Simulation summary

Q: What does DFT-LDA give for Fe2Pt3(100) surface (space group #43) (4.6 Å thin film)?
A: The average DOS within approximately ±0.2 eV of the Fermi level is 1.003 states/eV per atom, the spin polarization ratio near the Fermi energy is -56.99 % and the largest on-site spin moment is 3.123 μ_B.

Q: What does optB88-vdW give for B20 RuGe (space group P213)?
A: The mean atomic volume is 14.9 Å^3/atom.

Task: estimate the vdW-DF-cx+U result for a S atom occupying an O lattice site (S_{O}) (site 2 of 6) in LaTiNbO6 (space group #5) (site fraction 1/24) (remark: doubtful: the cells may differ in a second way, such as a distortion that only some of them made, so their differences needn't come from the stated change).
Answer: calculated maximum bandgap in the neighbourhood of the Fermi energy 2.576 eV and calculated energy gap between occupied and unoccupied states 2.576 eV

Q: What does r2SCAN+D3(BJ) give for a Bi atom occupying a Te lattice site (Bi_{Te}) (site 3 of 3) in TiPt2Se3Te3 (space group #156) (site fraction 1/12) (remark: doubtful: the cells may be in different spin or electronic states, so their differences needn't come from the stated change)?
A: The average DOS within approximately ±0.4 eV of the Fermi level is 0.388 states/eV per atom, the spin polarization ratio near the Fermi energy is 29.79 %, the net spin magnetic moment per cell is 1.322 μ_B and the largest on-site spin moment is 0.512 μ_B.

Q: What does GGA-PBEsol give for Ti substituting for Nb (site 1 of 6) in Nb4AsP3 (space group Pmm2) (1 in 16)?
A: The substitution energy is -0.04 eV.

Q: What does HSE03 give for ordered RhPSe0.25S0.75 (space group #146)?
A: The median optical transition energy is 4.045 eV.

Task: estimate the r2SCAN+SOC result for BaPdSiGe2(100) surface (space group #107) (9.0 Å thin film) (remark: doubtful: it includes the strain energy of another functional's geometry).
Answer: surface energy 0.76 J m-2

Task: estimate the GGA-PBEsol result for a neutral Al interstitial in SrPtCuAl5 (space group Imm2) (32-atom cell).
Answer: average DOS within approximately ±0.4 eV of the Fermi level 0.302 states/eV per atom

Q: What does HISS give for ordered Hg0.6Zn0.4Te(100) surface (space group #5) (5.0 Å thin film)?
A: The calculated electronic band gap is 2.77 eV.

Task: estimate the r2SCAN meta-GGA result for YRu4As10P2 (space group P1).
Answer: average DOS within approximately ±0.4 eV of the Fermi level 0.361 states/eV per atom and formation energy referenced to the Im-3 phases of YRu4P12 and YRu4As12 9.913 meV per atom

Task: estimate the HISS result for Ni6GaAl5(010) surface (space group #65) (18.3 Å thin film).
Answer: work function Φ 4.91 eV

Q: What does DD-r2SCANH give for Rb2CdSe2O6 (space group #166)?
A: The calculated maximum bandgap in the neighbourhood of the Fermi energy is 7.132 eV and the calculated energy gap between occupied and unoccupied states is 7.132 eV.
Experimentally, it has a band gap of 4.75 eV (powder, UV-vis diffuse reflectance).

Task: estimate the HSE06 hybrid DFT result for Mg3V2O8 (magnesium orthovanadate) (space group #64).
Answer: lattice constant a 6.040 Å, b lattice parameter 11.43 Å and unit cell dimension c 8.288 Å
In experiments on Mg3V2O8 (Cmce), a = 6.061, b = 11.44, c = 8.312 Å (powder XRD, on the paper's own axes).

Task: estimate the HSEsol result for SrPd2Si2(100) surface (space group #139) (10.7 Å thin film) (remark: doubtful: it includes the strain energy of another functional's geometry).
Answer: surface energy 1.15 J m-2

Task: estimate the GGA-PBEsol result for Ru2Ni (space group #63).
Answer: average DOS within approximately ±0.2 eV of the Fermi level 1.113 states/eV per atom, Hill shear modulus 129.3 GPa, modulus of elasticity (Hill average) 340.9 GPa, VRH Poisson's ratio 0.318, polycrystalline longitudinal sound velocity 6.444 km/s and transverse acoustic velocity vT in polycrystalline form 3.328 km/s

Q: What does r2SCAN meta-GGA give for the neutral Cd vacancy (V_{Cd}) (site 3 of 3) in ordered Cd0.75Zn0.25Te (space group #6) (cell size N_atoms = 32) (remark: doubtful: the moment doesn't fit the electron count, so bands are partly filled on this k-mesh)?
A: The calculated maximum bandgap in the neighbourhood of the Fermi energy is 1.232 eV and the calculated energy gap between occupied and unoccupied states is 0.000 eV.

Task: estimate the DFT-LDA result for ordered MgTe0.25Se0.75 (space group #221).
Answer: absorption edge at α = 10 μm⁻¹ 3.040 eV, R at 589 nm 26.67 %, index of refraction at 589 nm 3.135, imaginary refractive index (589 nm) 0.031, index of refraction at 193 nm 2.125 and imaginary refractive index (193 nm) 2.589

Task: estimate the HSE06 hybrid DFT result for Ba3MoO6(010) surface (space group #12) (9.1 Å thin film) (remark: doubtful: the cells may differ in a second way, such as a distortion that only some of them made, so their differences needn't come from the stated change).
Answer: E_vac − E_CBM 2.57 eV

Task: estimate the r2SCANh result for As substituting for P in Hg2SnSiP4 (space group I-4) (1 in 16).
Answer: calculated maximum bandgap in the neighbourhood of the Fermi energy 1.219 eV and calculated energy gap between occupied and unoccupied states 1.219 eV

Task: estimate the BEEF-vdW result for TaMoN(11-20) surface (space group #160) (7.4 Å thin film).
Answer: work function Φ 4.15 eV

Task: estimate the DFT-LDA result for a neutral interstitial Li atom (Li_{i}) in ZrSn3S7Se (space group #156) (36-atom supercell, referenced to the pure elements) (remark: doubtful: it includes the strain energy of another functional's geometry).
Answer: formation enthalpy -1.84 eV

Q: What does HSE06 hybrid DFT give for Y3RhPd2Sn3 (space group P-62m)?
A: The average DOS within approximately ±0.2 eV of the Fermi level is 0.347 states/eV per atom.

Q: What does TM give for Ge substituting for P in CaTiP2O8 (space group C2/m) (1 in 6)?
A: The net spin magnetic moment per cell is 1 μ_B and the largest on-site spin moment is 0.597 μ_B.

Task: estimate the GGA-PBEsol result for a Te atom occupying a Br lattice site (Te_{Br}) in Cs2HfBrI5 (space group #107) (site fraction 1/4).
Answer: net spin magnetic moment per cell 1 μ_B and largest on-site spin moment 0.378 μ_B

Q: What does HISS give for laitakarite (Bi4Se3) (space group R-3m)?
A: The calculated energy gap between occupied and unoccupied states is 0.000 eV.

Q: What does r2SCAN+rVV10 give for a neutral interstitial Li atom (Li_{i}) in double perovskite Sr2CoNbO6 (space group #225) (cell size N_atoms = 40)?
A: The net spin magnetic moment per cell is 15 μ_B and the largest on-site spin moment is 3.009 μ_B.

Task: estimate the DFT-LDA result for a two-dimensional crystal of AgCrO3F (space group #12) (1 monolayer).
Answer: E_vac − E_CBM 5.53 eV

Q: What does HSE06 hybrid DFT give for CoCu3(11-20) surface (space group #187) (7.5 Å thin film)?
A: The work function Φ is 4.31 eV.

Q: What does GGA-PBEsol give for an Y atom occupying a Sr lattice site (Y_{Sr}) in BaSrTiNbO6 (space group #216) (site fraction 1/4)?
A: The lattice constant a is 7.984 Å and the volume change per atom is 0.013 %.

Task: estimate the r2SCAN+SOC result for ZnCd5O6 (space group P31m).
Answer: mean atomic volume 15.4 Å^3/atom

Q: What does PET-OMAD-S+D3(BJ) (machine-learned potential) give for the neutral Zn vacancy (V_{Zn}) (site 3 of 5) in HgZn5S6 (space group #156) (36-atom supercell, referenced to the pure elements)?
A: The formation enthalpy is 3.98 eV.

Q: What does GGA-PBEsol give for Sr substituting for Zr in Zr4Co7Ge6 (space group Im-3m) (1 in 8)?
A: The substitution energy is 2.57 eV.